DFT results

crystal  space group  system  method  remark  result  observed
Ga4Se3S  C2/m  -  rVV10  -  hole effective mass mh* harmonically averaged over directions 0.177 m₀; Voigt–Reuss–Hill shear modulus 17.54 GPa; Young's modulus (Voigt–Reuss–Hill average) 44.49 GPa; polycrystalline Poisson's ratio ν (Hill average) 0.268  -
(010) C₆NbZr₅ surface  C2/m, no. 12  4.9-Å-thick slab  optPBE-vdW  -  electron work function 3.6 eV  -
PdNiZnIn  F-43m  (110) surface, 8.7 Å film  DFT-HSE06  doubtful: it includes the strain energy of another functional's geometry  surface energy per unit area 1.1 J/m²  -
B₄Ir₃Pu₂Rh₃  P6/mmm, no. 191  point defect Ir_Rh×, 24-site supercell, all Δμ = 0 relative to the elemental phases  MACE-MPA-0 (machine-learned potential)  -  defect formation enthalpy ΔHf 0.0 eV  -
Sc2ZrN2  R-3m  (11-20) surface, 8.0 Å film  r2SCAN+SOC  -  electron work function 3.1 eV  -
Ag₅Ba₃  Cmcm, no. 63  -  DFT-PBEsol  -  formation energy -0.2 eV per atom  -
CuSe₂ (copper diselenide)  P6₃/mmc, no. 194  -  DFT-PBEsol  -  formation energy -0.1 eV per atom  CuSe2 (Pnnm): formation enthalpy = -43.1 kJ/mol (at 298 K, by calorimetry)
Ta₂O₅ (tantalum pentoxide)  Pbam, no. 55  -  DFT-PBEsol  -  theoretical E_gap 2.9 eV  Ta2O5 (phase not stated): band gap = 3.9 eV